Computed values

When PbSnO3 (P4mm) is calculated with PET-OMAD-S (machine-learned potential), the V/N is 13.7 Å3/atom. In the lab, PbSnO3 (Fd-3m) shows a volume of 15.39 Å³/atom (diffraction).